Calculations on the (110) surface of VMo (Pm-3m) (12.9 Å film) with DFT-LDA yield an electronic density of states near the Fermi level (within about 0.2 eV) of 0.893 states/eV per atom. Calculations on the point defect Na$_{Cu}$ (site 2 of 2) in kesterite CZTSe (1 out of 10) with optB88-vdW yield a theoretical E$_{LUMO}$ − E$_{HOMO}$ of 0.052 eV. With HSE06 hybrid DFT, we obtain for CuBi$_3$O$_6$ (No. 10) a theoretical lowest direct bandgap of 1.590 eV. Calculations on the (111) surface of Cs2BiF6 (Fm-3m) (21.5 Å film) with r2SCAN+SOC (remark: doubtful: the average over energy may be far from the value at the Fermi level itself, and can even change the other way) yield an electronic density of states near the Fermi level (within about 0.2 eV) of 0.547 states/eV per atom. Calculations on Sr2YTaO6 (P21/c) with HISS+SOC yield a theoretical VBM–CBM gap of 6.31 eV. Experiment gives it an optical gap of 4.7 eV (at room temperature, from the onset of optical absorption). Calculations on Hf$_2$Zr$_2$TiN$_5$ (No. 107) with HSE06 hybrid DFT yield an electronic density of states near the Fermi level (within about 0.4 eV) of 0.307 states/eV per atom. With HSE06 hybrid DFT, we obtain for H substituting for O (next to 1 Ge) in Bi2Ge3O9 (P63/m) (1 in 18) a theoretical maximum bandgap in the neighbourhood of the Fermi energy of 2.581 eV, a theoretical E$_{LUMO}$ − E$_{HOMO}$ of 1.493 eV, a net magnetic moment of the simulation cell (spin only) of 1 μ_B and a max. atomic spin moment m$_s$ of 0.153 μ_B. Calculations on the neutral point defect v$_{Mn}$ in Mg$_2$MnSe$_3$ (No. 8) (supercell of 30 atoms) with r2SCAN meta-GGA (remark: not the ground state) yield a net magnetic moment of the simulation cell (spin only) of 18 μ_B and a max. atomic spin moment m$_s$ of 4.352 μ_B. With HLE17, we obtain for In$_2$Al$_5$P$_2$As$_5$ (No. 160) a theoretical maximum bandgap in the neighbourhood of the Fermi energy of 1.232 eV and a theoretical E$_{LUMO}$ − E$_{HOMO}$ of 1.232 eV. With r2SCAN meta-GGA, we obtain for HfTiV2Se8 (C2/m) a theoretical VBM–CBM gap of 0.00 eV. With PBE0, we obtain for PbSbO2Cl (Cmcm) a bulk modulus B of 53 GPa. Calculations on TaNb$_2$Mo$_2$W$_6$ (No. 8) with HSE06 hybrid DFT (remark: doubtful: it includes the strain energy of another functional's geometry) yield a heat of formation of -0.08 eV per atom.